PtAs2 (Pnnm) was studied in GGA-PBEsol, where its density of states N(E) averaged over approximately E$_F$ ± 0.2 eV equals 0.122 states/eV per atom.
ordered Sc$_{0.75}$Ga$_{0.25}$N (P4/mmm) (+2.4% [100]/[001] shear strain) was studied in r²SCAN, where its elastic strain energy equals 3.373 meV per atom and its shear stress τ equals 4.108 GPa.
AuBiS$_2$ (P3m1) was studied in PBEsol+D3(BJ), where its computed energy gap equals 0.0 eV.
CuO$_2$Zn (P$\bar{4}$m2) was studied in MACE-MPA-0 (machine-learned potential), where its c$_{11}$ equals 153.9 GPa, its c$_{12}$ equals 67.29 GPa, its c$_{13}$ equals 115.1 GPa, its c$_{33}$ equals 153.4 GPa and its c$_{44}$ equals 40.50 GPa.
In the lab, unstrained GeN2Zn (Pna21) shows a highest zone-centre phonon of 785.9 cm⁻¹ (single crystal, polarized micro-Raman). GeN$_2$Zn (R3m) ((0001) biaxial strain, ε = +0.8%) was studied in DFT-LDA (remark: without LO-TO splitting), where its ω$_{max}$(Γ) equals 777 cm^-1.
AgAs$_2$CuS$_2$ (Pmn2$_1$) was studied in GGA-PBEsol, where its maximum first-shell bond length around silver equals 2.524 Å.
Within GGA-PBEsol, Fe$_2$GeS$_4$ (Fd$\bar{3}$m) ((001) biaxial strain, ε = -0.8%) is found to have a density of states N(E) averaged over approximately E$_F$ ± 0.4 eV of 0.559 states/eV per atom, an elastic strain energy of 1.146 meV per atom and an average in-plane stress (tensile positive) of -1.351 GPa.
Co$_3$Ir$_3$MoTa (Pm) was studied in GGA-PBE, where its magnetic moment equals 0.1 μB/atom.
Within GGA-PBE, BaCaSn2O6 (P4mm) is found to have a computed direct band gap of 0.961 eV.
ordered Zr$_{0.5}$Ti$_{0.5}$S$_2$ (I$\bar{4}$m2) ((110) biaxial strain, ε = -1%) was studied in GGA-PBEsol, where its elastic strain energy equals 1.149 meV per atom and its average in-plane stress (tensile positive) equals -0.760 GPa.
Ga3AlPBi3 (Cm, #8) was studied in r²SCAN (remark: doubtful), where its density of states N(E) averaged over approximately E$_F$ ± 0.2 eV equals 0.053 states/eV per atom.
Within GGA-PBE, ILaNaP (P4/mmm) is found to have a cell volume per atom of 30 A^3/atom.